Simulation summary

Crystal & Symmetry & System & Functional & Remark & Result & lab value \\
\hline
rhombohedral In$_4$Te$_2$SeS & R3m & +2.25% isotropic strain within the (0001) plane & HSE06+D3 & - & lattice parameter a 4.236 angstrom; lattice parameter c 50.83 angstrom; theoretical density 5.207 g/cc; average nearest-neighbour interatomic distance 2.729 angstrom; shortest bond length from In to its first coordination sphere 2.611 angstrom; longest In bond length in the first coordination shell 2.821 angstrom & - \\
cubic PdTe & F$\bar{4}$3m & - & DFT (r2SCAN) & - & mean density of states in a window of roughly ±0.2 eV centred on E$_F$ 0.796 states/eV per atom; average Fermi velocity 7.558 10⁵ m/s; G$_H$ 2.52 GPa; aggregate Young's modulus Y (VRH) 7.47 GPa; total energy with respect to the P63/mmc structure 189.5 meV per atom; ν (Hill average) 0.484 & - \\
hexagonal RbY$_2$TlSe$_4$ & P$\bar{6}$m2 & +2% isotropic strain within the (11$\bar{2}$0) plane & MACE-MPA-0 (machine-learned potential) & - & total energy per atom referenced to zero strain 5.391 meV per atom; avg. in-plane stress (+ = tension) 1.379 GPa & - \\
orthorhombic GaB$_3$N$_2$As$_2$ & Pmm2 & - & HSE06+D3 & - & theoretical density 3.912 g/cc; average nearest-neighbour interatomic distance 1.736 angstrom; lattice parameter a 3.131 angstrom; unit-cell parameter b 6.968 angstrom; lattice parameter c 5.447 angstrom; average distance from the Ga site to its 3 nearest neighbors 1.969 angstrom & - \\
hexagonal Fr$_2$ZnCdAs$_2$ & P$\bar{6}$m2 & +1.5% (0001) biaxial strain, out-of-plane dimension fixed & HSEsol+SOC & doubtful: so small a gap may close between the k-points & calculated band-gap energy 0.02 eV & - \\
orthorhombic Nb$_3$Co$_4$Ge$_4$ & Immm & - & hybrid DFT (HSE06) & - & mean density of states in a window of roughly ±0.4 eV centred on E$_F$ 0.368 states/eV per atom & - \\
cubic Cs$_2$AgRhF$_6$ & Fm$\bar{3}$m & - & LAK & - & hole effective mass (harmonic mean over directions) 5.691 mₑ & - \\
cubic MnGe & P2$_1$3 & +3% strain applied along the [001] axis & DFT (r2SCAN) & - & total magnetic moment per atom 1.14 μB per atom & unstrained MnGe (cubic B20 (FeSi type), P213): saturation moment per atom 1 μB (ceramic, high-field magnetisation) \\
orthorhombic Zn$_4$SSe$_3$ & Amm2 & -1.5% strain applied along the [010] axis & AM05 & - & m$_e$* 0.12 mₑ & - \\
rhombohedral MgLa$_2$CrO$_6$ & R$\bar{3}$ & +1.6% (0001) biaxial strain, out-of-plane dimension fixed & DFT (r2SCAN) & - & optical reflectivity at a wavelength of 589 nm 14.87 %; n at 589 nm 2.219; imaginary refractive index (589 nm) 0.256; n at 193 nm 2.247; imaginary refractive index (193 nm) 1.153 & - \\
Ti3VRu2Si4 & Amm2 & +1.5% uniaxial strain along [010] & DFT-PBEsol & - & calculated band-gap energy 0.00 eV & - \\
trigonal Mo$_2$Ru & P$\bar{3}$m1 & - & r2SCAN+rVV10 & - & formation energy per atom 0.19 eV per atom & - \\
rhombohedral GeSiC$_2$ & R3m & 3 GPa & r2SCAN+rVV10 & - & mean density of states in a window of roughly ±0.2 eV centred on E$_F$ 0.164 states/eV per atom & - \\
tetragonal TaHf$_6$ & I4/mmm & - & DFT-PBEsol & - & G$_H$ 38.78 GPa; aggregate Young's modulus Y (VRH) 104.7 GPa; C$_{11}$ 178.9 GPa; C$_{12}$ 62.05 GPa; C$_{13}$ 106.6 GPa; C$_{33}$ 139.3 GPa & - \\
tetragonal PbB$_2$Se$_4$ & I422 & - & DFT (r2SCAN) & - & mean atomic volume 22.4 A^3/atom & - \\
cubic ScNi$_4$Zn & F$\bar{4}$3m & +0.75% isotropic strain within the (001) plane & hybrid DFT (HSE06) & - & mean density of states in a window of roughly ±0.2 eV centred on E$_F$ 0.396 states/eV per atom; total energy per atom referenced to zero strain 0.929 meV per atom; avg. in-plane stress (+ = tension) 1.578 GPa & - \\
Ba2LaRuO6 & R-3 & -1.6% uniaxial strain along [1-100] & vdW-DF2 & - & total magnetic moment per atom 0.30 μB per atom & - \\
1T-HfSe$_2$ & - & - & r2SCAN+D3(BJ) & - & mean atomic volume 25.1 A^3/atom & - \\
Ca3YPt4 & I4/mmm & - & optB88-vdW & doubtful: it includes the strain energy of another functional's geometry & formation energy per atom -1.15 eV per atom & - \\
monoclinic K$_2$ZrTiO$_6$ & Cm & -0.8% strain applied along the [100] axis & DFT-PBEsol & - & mean atomic volume 13.2 A^3/atom & - \\
ScCl3 & P21/c & at 8 GPa & rev-vdW-DF2 & - & m$_e$* 2.23 mₑ & - \\
triclinic C$_5$H$_6$N$_2$O$_5$ & P$\bar{1}$ & - & HSE06+D3 & - & mean atomic volume 9.1 A^3/atom & volume 9.51 Å³/atom (298 K, diffraction) \\
SrPb3V2O8 & Amm2 & on the lattice of Ba3SrV2O8 & DFT (r2SCAN) & - & average nearest-neighbour interatomic distance 2.138 angstrom; average distance from the Pb site to its 9 nearest neighbors 2.753 angstrom & - \\
orthorhombic Bi$_2$SbS$_4$ & Imma & - & DFT-PBEsol & - & mean density of states in a window of roughly ±0.4 eV centred on E$_F$ 0.330 states/eV per atom & - \\